Calculated properties

Compound	Space group	Case	expt.	Method	Result
CsCl-type ZrRh	-	-	volume = 17.24 Å³/atom (diffraction)	r2SCAN	volume 17.7 Å³ per atom
Y12Si5S28	P1	-	-	r2SCAN+rVV10	energy of formation -1.88 eV per atom
Ca6MoO8	Fm-3m	-	-	r2SCAN	calculated least direct gap 0.52 eV
beta-SnB4O7	-	-	-	HSE06	least vertical distance from the electrons' band to the next, near its edge, in HSE06, up to 5 eV 0.89 eV
SrNi7Al16O32	C2	-	-	r2SCAN+U	energy of formation -2.78 eV per atom
(4 0 -1) Pd16B3 surface	C2/c	-	-	RPBE	surface energy 1.20 J/m²
Sr3ZnNb2O9	P-3m1	-	-	G0W0 with spin-orbit coupling	calculated band gap 4.81 eV
(1 1 0) W2Tc3Al surface	P4/mmm	-	-	r2SCAN	surface energy 2.98 J/m²
NdFeRu	Imma	-	-	r2SCAN+rVV10	volume 17.9 Å³ per atom
(1 1 0) NbGe surface	Pnma	-	-	r2SCAN	work function 4.47 eV
CdIn2SiN4	I-42m	-	-	r2SCAN	electronic permittivity by r2SCAN 6.35
Ba4MgAg3	Pmm2	neutral vacant Ag site (Va_Ag), silver chemical potential at its upper limit	-	r2SCAN	defect formation energy 0.60 eV
Co3Be5	Im-3m	-	-	r2SCAN	volume 8.3 Å³ per atom
Ca2Ir2O7	Fd-3m	-	-	r2SCAN+rVV10	net moment 0.08 μB per atom
HoNiHg	P-62m	-	-	r2SCAN	bulk modulus 102 GPa
Ba5SnMo4O18	C2	-	-	HSE06	energy of formation -2.40 eV per atom
Zr4TiN5	I4/m	-	-	r2SCAN	shear modulus 158 GPa; Young's modulus 395 GPa
(1 0 0) BaIrAs surface	P213	-	-	r2SCAN+rVV10	work function 3.08 eV
CsHg2	Imma	-	-	r2SCAN+rVV10	net moment 0.00 μB per atom
SrIr2O6	P-31m	(10-11) surface	-	r2SCAN	ionization potential 5.30 eV
La3Sc5O12	Ia-3d	Pt on Sc's site	-	the study of a defect (r2SCAN, against HSE06's band edges)	defect's formation energy in mid-gap, under the growth that favours it 1.41 eV
Ba3In4Bi4	Immm	-	-	r2SCAN+rVV10	volume 35.1 Å³ per atom
Gd15Cu16ScO48	R3	-	-	HSE06	energy of formation -1.94 eV per atom
ordered InAs0.875P0.125	F-43m	-	-	r2SCAN+rVV10	calculated band gap 0.23 eV